First-principles data

| formula | symmetry | case | method | remark | result | measured |
|---|---|---|---|---|---|---|
| (120) Fe5Co surface | Cmmm | - | DFT-r2SCAN | - | surface energy per unit area 2.7 J m-2 | - |
| pyrochlore lutetium dititanate | - | - | an optimally tuned hybrid (PBE-based, with a spin-orbit correction) | - | calculated energy difference ΔEg between the smallest direct and fundamental band gaps using the optimally tuned (OT) hybrid 0.02 eV | - |
| tetragonal PbTiO3 | P4mm | - | DFT-r2SCAN | - | differential Raman cross-section per unit volume of the most intense peak above 50 cm⁻¹ 835.7 10⁻⁹ per cm and steradian; total Raman efficiency S_tot for shifts above 50 cm⁻¹ without LO lines 3822.2 10⁻⁹ per cm and steradian; integrated intensity of the strongest Raman mode normalized to the total spectral area 22 %; highest Γ-point phonon frequency without LO–TO splitting 740 cm⁻¹ | highest zone-centre phonon 626.8 cm⁻¹ (tetragonal perovskite, ceramic, 300 K, unpolarised Raman) |
| In5Bi3 | I4/mcm | - | DFT-r2SCAN | - | second-highest principal plasma energy divided by the highest 1; integrated solar absorptance A_sol of an optically flat surface 19 %; daylight transmittance at a film thickness of 10 nm 14 %; plasmonic figure of merit −ε′/ε″ at 633 nm 1.23; optical reflectivity at a wavelength of 633 nm 82 %; difference in reflectivity between polarization directions at a wavelength of 633 nm 4 points | - |
| Cs2P2S6 | Immm | - | r²SCAN+rVV10 | - | crystal density 2.94 g cm⁻³; formation energy with respect to competing phases -66 meV/atom; crystal binding energy relative to isolated atoms 3.56 eV per atom | - |
| SrPdIn | Pnma | - | DFT-r2SCAN | - | bulk modulus K 58 GPa | - |
| (100) Mg3MnSe4 surface | P-43m | - | r²SCAN+rVV10 | - | surface energy per unit area 0.9 J m-2 | - |
| gadolinium molybdate (Gd2Mo3O12) | C2/c | - | r²SCAN+U | - | crystal density 5.63 g cm⁻³; formation energy with respect to competing phases -20 meV/atom | Gd2Mo3O12 (phase not stated): density 4.6 g/cm³ |
| Hg2BeTe3 | Cmc21 | - | r²SCANh | without LO-TO splitting | ω_max(Γ) 439 cm⁻¹ | - |
| (51-2) ZnCr5Se8 surface | C2/m | - | DFT-r2SCAN | - | surface energy per unit area 0.5 J m-2 | - |
| SrLuCuSe3 | Cmcm | - | DFT-r2SCAN | - | net magnetization 0.0 μ_B/atom | - |
| chalcopyrite silver selenogallate | - | - | strained cells' stresses (r²SCAN) | - | longitudinal elastic stiffness given to AMSET 81 GPa | - |
| zinc-blende beryllium polonide | - | - | DD-r²SCANH with spin-orbit coupling | - | bandgap difference (lowest direct − fundamental, DD-r2SCANH) 0.34 eV | - |
| Na2Ge2S5 | Cmcm | - | r²SCAN+rVV10 | - | formation energy -0.8 eV per atom | - |
| (101) LaMg6In6 surface | Immm | - | DFT-r2SCAN | - | surface energy per unit area 0.7 J m-2 | - |
| Sm2SiO4Se | Pbcm | - | DFT-r2SCAN | - | formation energy -3.3 eV per atom | - |
| (301) Hf2ZrGe2 surface | P4/mbm | - | DFT-r2SCAN | - | work function φ 3.9 eV | - |
| (112) Ag2AsSe3 surface | Imm2 | - | DFT-r2SCAN | - | surface energy per unit area 0.2 J m-2 | - |
| (121) ZrTaOs surface | Imma | - | DFT-r2SCAN | - | work function φ 4.0 eV | - |
| ordered Hg0.75Cd0.25Te | P-43m | - | HSEsol | - | calculated energy gap 0.3 eV | - |
| (11-20) YAgS2 surface | R3m | - | r²SCAN+rVV10 | - | surface energy per unit area 0.7 J m-2 | - |
| RbCu2VS4 | Ama2 | - | DFT-HSE06 | - | calculated energy gap 2.1 eV | band gap 1.45 eV (optical measurement) |
| KCuHfSe3 | Cmcm | - | DFT-HSE06 | - | calculated minimum vertical gap between the valence and conduction bands 1.18 eV | KCuHfSe3 (P21/m): band gap 1.3 eV (powder, diffuse reflectance) |
| Th2Ge | I4/mcm | - | DFT-r2SCAN | - | crystal density 10.62 g cm⁻³; formation energy with respect to competing phases -12 meV/atom; crystal binding energy relative to isolated atoms 5.89 eV per atom; DOS at the Fermi level 0.60 per eV per atom | - |
| Ca2Pt2Zn | Immm | - | r²SCAN+rVV10 | - | modulus of elasticity in shear 39 GPa; modulus of elasticity in tension 102 GPa | - |
| chalcopyrite AgGaS2 | I-42d | (211) surface | DFT-r2SCAN | - | surface energy per unit area 0.6 J m-2 | - |
| Zn2Sn2AsP3 | C2 | - | DFT-HSE06 | - | HSE06 lattice thermal conductivity in the a direction at 300 K from the phonon BTE 26.75 W/m·K; HSE06-BTE κl ∥ b at 300 K 23.41 W/m·K; HSE06 κph(300 K) along the crystallographic c axis from the Peierls–Boltzmann equation 26.26 W/m·K; mean free path above which phonons carry half of the heat at 300 K (Boltzmann transport, HSE06) 538.5 nm; orientation-averaged phonon thermal conductivity at 300 K excluding phonon-isotope scattering (BTE with the HSE06 hybrid functional) 27.11 W/m·K; Γ_4ph/Γ_total of heat-carrying modes (300 K, BTE, HSE06) 10.0 % | ZnSnP1.5As0.5 (alloy, I-42d): thermal conductivity 2.2 W/(m K) (300 K, flash thermal diffusivity) |
| S12A7 (Sr12Al14O33) | I-4 | - | PBE0 | - | cell volume per atom 16 Å^3/atom | - |
| double perovskite Ba2ScNbO6 | - | - | DFT-r2SCAN | - | calculated minimum vertical gap between the valence and conduction bands 3.22 eV | - |
| Ca3Ga2Ge3O12 | Ia-3d | - | r²SCANh | - | formation energy -2.5 eV per atom | - |
| (11-20) AlGeP surface | P3m1 | - | DFT-r2SCAN | - | ionization potential 5.2 eV | - |
| Gd(CN2)F | Cmcm | - | DFT-r2SCAN | - | cell volume per atom 12 Å^3/atom | - |